Simulation summary

At the mBJ level, Be2Zn3S5 (R3m) (+2.4% uniaxial strain along [0001], other dimensions held) shows a theoretical minimum direct energy gap of 3.883 eV.
At the PBEsol+SOC level, trigonal Cl1 N1 O1 Y2 (P3m1) shows a theoretical minimum direct energy gap of 2.840 eV.
At the N12-SX level, monoclinic Ag1 Au1 C4 P4 (P2/c) shows a theoretical minimum direct energy gap of 1.875 eV.
At the DFT-HSE06 level, orthorhombic BaCu$_{2}$Se$_{2}$ shows a theoretical minimum direct energy gap of 1.753 eV and a median of the energy distribution of optical transitions of 5.464 eV. As measured, it has an optical gap of 1.8 eV (roughly, at room temperature, by optical transmission and diffuse reflectance, on a polycrystal).
At the DFT-HSE06 level, CuNbO3 (C2/m) (+1% uniaxial strain along [001]) shows a theoretical minimum direct energy gap of 2.295 eV. Measurements on unstrained CuNbO3 (C2/m) find a smallest direct gap of 2.09 eV (powder, diffuse reflectance).
According to SG4, tetragonal Ba4 Bi2 S1 (I4/mmm) (under 4.5 GPa pressure) has a theoretical minimum direct energy gap of 0.244 eV.
At the DFT-r2SCAN level, TlSbF4 (C2) shows a theoretical minimum direct energy gap of 4.399 eV.
At the DFT-PBEsol level, monoclinic Ag1 Mg1 Sc1 Se3 (Cm) shows a theoretical minimum direct energy gap of 1.794 eV.
According to GW (G0W0@PBE), CaWO4 (I41/a) (-1.5% uniaxial strain along [001]) has a theoretical minimum direct energy gap of 6.037 eV.
At the HSE12 level, monoclinic Ca1 Cd2 S3 (C2/m) shows a theoretical minimum direct energy gap of 3.061 eV, a directional harmonic mean hole mass ⟨1/m$_{h}$*⟩⁻¹ of 0.483 m_e, an isotropic shear modulus μ (Hill approximation) of 34.61 GPa, a polycrystalline Young's modulus (Hill) of 89.83 GPa, a Hill-averaged Poisson ratio of 0.298 and a longitudinal wave velocity of the polycrystalline aggregate of 5.041 km/s.
At the DFT-HSE06 level, MgHgGe2P4 (I-4) shows a theoretical minimum direct energy gap of 1.835 eV and a directional harmonic mean hole mass ⟨1/m$_{h}$*⟩⁻¹ of 0.287 m_e.
According to HSE12, cubic hafnium oxide (Fm$\bar{3}$m) (lattice fixed to that of AmO$_{2}$) has a theoretical minimum direct energy gap of 5.327 eV. Experimentally, unstrained HfO2 (monoclinic, P21/c) has a smallest direct gap of 5.61 eV (powder, 300 K, diffuse reflectance).
According to HSE06+D3, C6H11NSe5 (P1) (at 6 GPa) has a theoretical minimum direct energy gap of 2.044 eV.
At the DFT-r2SCAN level, SrLaGaO4 (I4mm) shows a theoretical minimum direct energy gap of 3.984 eV.
At the DFT-HSE06 level, monoclinic Hg1 Na1 Se1 (C2/m) (uniaxial [001] strain of +1%) shows a theoretical minimum direct energy gap of 1.986 eV and a directional harmonic mean hole mass ⟨1/m$_{h}$*⟩⁻¹ of 0.472 m_e.
At the SCAN level, wolframite-type MgWO4 (P2/c) shows a theoretical minimum direct energy gap of 3.813 eV. In experiments on it, the band gap is 4.06 eV (wolframite, direct, optical absorption).
At the HSE06+D3(BJ) level, trigonal S7 Se3 Ti2 Zr3 (P3m1) shows a theoretical minimum direct energy gap of 0.389 eV.
At the HSE03 level, S (P21/c) (-1.2% biaxial strain in the (100) plane) shows a theoretical minimum direct energy gap of 3.118 eV.
According to M05, LaOBr (P4/nmm) (on the lattice of YOBr) has a theoretical minimum direct energy gap of 6.085 eV. Experimentally, unstrained LaOBr (P4/nmm) has an optical gap of 5.35 eV (powder, diffuse reflectance edge).
According to r2SCAN+rVV10, monoclinic S2 Se3 Te3 W4 (Pm) has a theoretical minimum direct energy gap of 1.226 eV.
According to WC, monoclinic silver arsenate (C2/c) (remark: doubtful: the gap is so narrow that the bands may be crossed or inverted) has a theoretical minimum direct energy gap of 0.422 eV. Measurements on Ag3AsO4 (P-43n) find an optical gap of 1.55 eV (from a Tauc plot for direct transitions, at an unstated temperature, by diffuse reflectance, on a powder).
According to mBEEF, rorisite (CaFCl) (P4/nmm) (+1.2% (001) biaxial strain) has a theoretical minimum direct energy gap of 6.718 eV.
At the DFT-HSE06 level, zincblende cadmium telluride (F$\bar{4}$3m) ([001], [110] shear strain component = +3%) shows a theoretical minimum direct energy gap of 1.424 eV, an elastic strain energy of 2.037 meV per atom and a stress in shear of 0.614 GPa. Experiment gives unstrained CdTe (sphalerite, F-43m) a band gap of 1.5 eV (at Γ).
At the DFT-HSE06 level, rhombohedral Ag1 B1 C4 N3 P1 (R3m) (uniaxial [11$\bar{2}$0] strain of +1.2%) shows a theoretical minimum direct energy gap of 5.215 eV, an elastic strain energy of 0.092 meV per atom and a tension-positive uniaxial stress of 0.166 GPa.
According to GFN1-xTB (tight binding), tetragonal ordered Ge$_{0.875}$Si$_{0.125}$ (P$\bar{4}$m2) (-0.8% (001) biaxial strain) (remark: doubtful: the gap is so narrow that the bands may be crossed or inverted) has a theoretical minimum direct energy gap of 0.088 eV.
At the evGW0@PBEsol level, rhombohedral Cl6 Cu2 In1 Tl1 (R$\bar{3}$) (uniaxial [11$\bar{2}$0] strain of -0.75%) shows a theoretical minimum direct energy gap of 3.295 eV.
At the LAK level, tetragonal Ag1 Nb1 O4 Zn1 (I$\bar{4}$) shows a theoretical minimum direct energy gap of 3.055 eV.
At the DFT-r2SCAN level, orthorhombic KCO$_{2}$H (Cmcm) (-1% (100) biaxial strain) shows a theoretical minimum direct energy gap of 4.785 eV.
According to DFT-HSE06, tetragonal BST50 (P4/mmm) (+1.6% (001) biaxial strain) has a theoretical minimum direct energy gap of 3.398 eV. Measurements on BaSrTi2O6 (alloy, Pm-3m) find a smallest direct gap of 3.96 eV (film, optical transmittance).
According to TM, rhombohedral B2 Ba1 Ga2 O7 (R32) has a theoretical minimum direct energy gap of 3.943 eV.
According to DFT-r2SCAN, rhombohedral Cd1 S1 Sn1 Te1 (R3m) (lattice fixed to that of PbSnSTe) has a theoretical minimum direct energy gap of 0.522 eV.
According to TPSSh, trigonal Mg1 Se1 Te2 Zn2 (P3m1) has a theoretical minimum direct energy gap of 1.368 eV.